According to r2SCAN meta-GGA, the point defect Cl_N in Hf3ZrCN3 (Pm-3m) (1 out of 12) has a unit-cell edge length a of 4.608 angstrom, an average bond length at the dopant site (6 nearest neighbors) of 2.522 angstrom and a per-atom volume change ΔV/V0 of 3.172 %.

At the r2SCAN meta-GGA level, Hf2VN3 (P-3m1) (remark: doubtful) shows a unit-cell edge length a of 3.156 angstrom and a unit-cell parameter c of 7.441 angstrom.

At the r2SCAN meta-GGA level, the point defect Cu_Sn in PbSn2HgTe4 (Pmmm) (1 out of 8) shows a unit-cell edge length a of 4.452 angstrom, a b-axis length of 6.285 angstrom, a unit-cell parameter c of 8.971 angstrom and a per-atom volume change ΔV/V0 of -1.478 %.

At the GGA-PBEsol level, the point defect Sn_Ti in titanium(IV) sulfide (TiS2) (I4_1/amd) (1 out of 8) shows a unit-cell edge length a of 6.895 angstrom, a unit-cell parameter c of 9.736 angstrom, an average bond length at the dopant site (6 nearest neighbors) of 2.557 angstrom and a per-atom volume change ΔV/V0 of 3.999 %.

According to GGA-PBEsol, EuBi2O4Cl (P4/mmm) has a unit-cell edge length a of 3.872 angstrom and a unit-cell parameter c of 8.901 angstrom. As measured, EuBi2O4Cl (P4/mmm) has a = 3.881, c = 8.933 Å (diffraction).

At the GGA-PBEsol level, Cu2GeSSe2 (Imm2) shows a unit-cell edge length a of 3.907 angstrom, a b-axis length of 11.51 angstrom, a unit-cell parameter c of 5.354 angstrom, a mass per unit volume of 5.376 g cm⁻³, a nearest-neighbor distance averaged over all atoms of 2.304 angstrom and a minimum distance between any two atoms of 2.236 angstrom.

At the HSE06 hybrid DFT level, KHO (P2_1/c) (remark: doubtful: the cells may differ in a second way, such as a distortion that only some of them made, so their differences needn't come from the stated change) shows a unit-cell edge length a of 5.858 angstrom and a unit-cell parameter c of 7.965 angstrom. Experiment gives it a = 5.947 Å (77 K, neutron powder diffraction, on the paper's own axes).

According to HSE06 hybrid DFT, the point defect Br_I in Zn2NI (Pnma) (1 out of 8) has a unit-cell edge length a of 6.349 angstrom, a b-axis length of 6.251 angstrom, a unit-cell parameter c of 8.009 angstrom, a d_avg (doped site to nearest atom) of 2.740 angstrom and a per-atom volume change ΔV/V0 of -0.943 %.

According to r2SCAN meta-GGA, Ga3AlNP3 (R3m) has a unit-cell edge length a of 3.706 angstrom and a unit-cell parameter c of 37.04 angstrom.

At the r2SCAN meta-GGA level, Mn substituting for V (site 2 of 3) in V2Se3 (Cm) (1 in 12) shows a unit-cell edge length a of 6.275 angstrom, a b-axis length of 10.86 angstrom, a unit-cell parameter c of 6.547 angstrom, an average bond length at the dopant site (9 nearest neighbors) of 2.982 angstrom and a per-atom volume change ΔV/V0 of 9.925 %.

At the r2SCAN meta-GGA level, the point defect Ba_Sr in Sr2MgPd3Ge4 (C222) (1 out of 6) shows a unit-cell edge length a of 6.243 angstrom, a b-axis length of 6.244 angstrom, a unit-cell parameter c of 10.61 angstrom, an average bond length at the dopant site (16 nearest neighbors) of 3.437 angstrom and a per-atom volume change ΔV/V0 of 1.114 %.

At the r2SCAN meta-GGA level, α-boron shows a unit-cell edge length a of 4.899 angstrom and a unit-cell parameter c of 12.51 angstrom. As measured, it has a = 4.909, c = 12.57 Å (alpha-rhombohedral, single crystal, 90 K, hexagonal setting, single-crystal X-ray diffraction).

According to r2SCAN meta-GGA, V substituting for Si in ZrNi2Si2 (I4/mmm) (1 in 10) has a unit-cell edge length a of 3.743 angstrom, a unit-cell parameter c of 9.778 angstrom, an average bond length at the dopant site (5 nearest neighbors) of 2.289 angstrom and a per-atom volume change ΔV/V0 of 1.030 %.

According to HSE06 hybrid DFT, Rb3LuF6 (C2/m) has a unit-cell edge length a of 11.41 angstrom, a b-axis length of 6.662 angstrom, a unit-cell parameter c of 6.718 angstrom, a mass per unit volume of 4.277 g cm⁻³, a nearest-neighbor distance averaged over all atoms of 2.334 angstrom and an interaxial angle β in the conventional cell of 124.0 deg.

At the r2SCAN meta-GGA level, the point defect Ta_Sn in ilmenite-type zinc metastannate (1 out of 8) shows a unit-cell edge length a of 5.317 angstrom, a unit-cell parameter c of 14.10 angstrom, an average bond length at the dopant site (6 nearest neighbors) of 2.009 angstrom and a per-atom volume change ΔV/V0 of 0.931 %.

According to HSE06 hybrid DFT, ReGe5N6O3 (P1) (pair in the close arrangement) has a unit-cell edge length a of 7.512 angstrom, a b-axis length of 7.583 angstrom, a unit-cell parameter c of 7.912 angstrom and a shortest Re···Re pair distance d_min of 2.566 angstrom.